{"formula": "wolframite-type nickel(II) molybdate", "xc": "HSE", "a [angstrom]": 4.606, "cell length b [angstrom]": 5.687, "unit-cell edge length c [angstrom]": 4.856, "density [g/cm^3]": 5.709, "mean NN distance [angstrom]": 1.850, "lattice angle β of the conventional cell [°]": 90.71}
{"formula": "trigonal AlInN2", "sg": "P3m1, No. 156", "xc": "LAK", "directional harmonic mean hole mass ⟨1/m_h*⟩⁻¹ [m₀]": 0.550}
{"formula": "trigonal Mn3Fe2Pt", "sg": "P3m1, No. 156", "xc": "optB88-vdW", "remark": "not the ground state", "computed band gap [eV]": 0.00}
{"formula": "ε-molybdic anhydride", "case": "+3% [100]/[010] shear strain", "xc": "r²SCAN", "remark": "doubtful", "m_e* [m₀]": 1.08}
{"formula": "orthorhombic C2Cl4N3P", "sg": "Cmcm, No. 63", "case": "(010) in-plane biaxial strain of +0.75%", "xc": "rVV10", "computed band gap [eV]": 3.47}
{"formula": "hexagonal La2ScAlO6", "sg": "P-6m2, No. 187", "xc": "MS2", "directional harmonic mean hole mass ⟨1/m_h*⟩⁻¹ [m₀]": 1.522}
{"formula": "tetragonal Ag8Ge", "sg": "I4/mmm, No. 139", "xc": "r²SCAN", "elastic modulus C33 [GPa]": 123.2, "elastic modulus C44 [GPa]": 41.97, "Voigt-Reuss-Hill Poisson ratio ν_VRH": 0.376, "polycrystalline P-wave velocity [km s⁻¹]": 3.702, "polycrystalline shear wave velocity [km s⁻¹]": 1.651, "θ_D from elastic constants [K]": 214.4}
{"formula": "trigonal Hf4VS8Te2", "sg": "P3m1, No. 156", "xc": "optB86b-vdW", "net spin moment [Bohr magnetons per atom]": 0.08}
{"formula": "trigonal AlGa5N5As", "sg": "P3m1, No. 156", "case": "at a pressure of 6 GPa", "xc": "r2SCAN+rVV10", "computed band gap [eV]": 0.00}
{"formula": "tetragonal tantalum digermanide (TaGe2)", "sg": "I4/mmm, No. 139", "experimental value": "TaGe2 (P6222): volume 15.79 Å³/atom (diffraction)", "xc": "HSE", "volume [Å3/atom]": 16.0}
{"formula": "InSc2AlO5", "sg": "P3m1", "xc": "r2SCAN+rVV10", "volume [Å3/atom]": 13.0}
{"formula": "monoclinic In6N3As2Sb", "sg": "Cm, No. 8", "xc": "GGA-PBEsol", "E_f [eV per atom]": 0.09}
{"formula": "monoclinic SrGe3Te4", "sg": "Pm, No. 6", "xc": "SCAN0", "computed band gap [eV]": 1.62}
{"formula": "orthorhombic RuCo4Ir3", "sg": "Pmmm, No. 47", "xc": "MS0", "remark": "doubtful: it includes the strain energy of another functional's geometry", "E_f [eV per atom]": 0.03}
{"formula": "orthorhombic CoNi3Al4", "sg": "Pmmm, No. 47", "case": "(100) in-plane biaxial strain of -1%", "xc": "r²SCAN", "distance from aluminum to the furthest atom in its first coordination sphere [angstrom]": 2.483, "ε_zz (z normal to the (100) plane) [%]": 1.435}
{"formula": "tetragonal MnNi5Al", "sg": "P4/mmm, No. 123", "xc": "HSE", "remark": "not the ground state; doubtful: it relaxed to a cell whose proportions differ from the given one's by over 8%", "volume [Å3/atom]": 12.5}
{"formula": "monoclinic Sr2MgGeN", "sg": "P21/m, No. 11", "xc": "GGA-PBEsol", "remark": "without LO-TO splitting", "maximum zone-center phonon frequency (no LO-TO splitting) [cm-1]": 496}
{"formula": "rhombohedral Ag3AsO3", "sg": "R3c, No. 161", "case": "(0001) in-plane biaxial strain of -0.75%", "xc": "LDA", "volume [Å3/atom]": 13.2}
{"formula": "tetragonal RhCo3Ag3Au", "sg": "P-4m2, No. 115", "xc": "MACE-MPA-0 (machine-learned potential)", "volume [Å3/atom]": 14.9}
{"formula": "tetragonal Ti4Ir2Co4NiPtAl4", "sg": "I-42m, No. 121", "case": "+2% axial strain in the [001] direction", "xc": "BEEF-vdW", "net spin moment [Bohr magnetons per atom]": 0.25}
{"formula": "Lu2SSe2", "sg": "Immm", "case": "-2% uniaxial strain along [001]", "xc": "r²SCAN", "directional harmonic mean hole mass ⟨1/m_h*⟩⁻¹ [m₀]": 0.381, "E_strain [meV/atom]": 2.243, "applied uniaxial stress (σ > 0 for tension) [GPa]": -1.295}
{"formula": "orthorhombic SnCl3Br", "sg": "Pmn21, No. 31", "xc": "rev-vdW-DF2", "volume [Å3/atom]": 32.5}
{"formula": "rhombohedral K5LiSbAs", "sg": "R3m, No. 160", "xc": "r²SCAN", "remark": "doubtful", "directional harmonic mean hole mass ⟨1/m_h*⟩⁻¹ [m₀]": 1.397}
{"formula": "monoclinic C7H10O5", "sg": "P21, No. 4", "case": "at a pressure of 1.5 GPa", "xc": "PET-OMAD-S+D3(BJ) (machine-learned potential)", "remark": "without LO-TO splitting", "maximum zone-center phonon frequency (no LO-TO splitting) [cm-1]": 3080}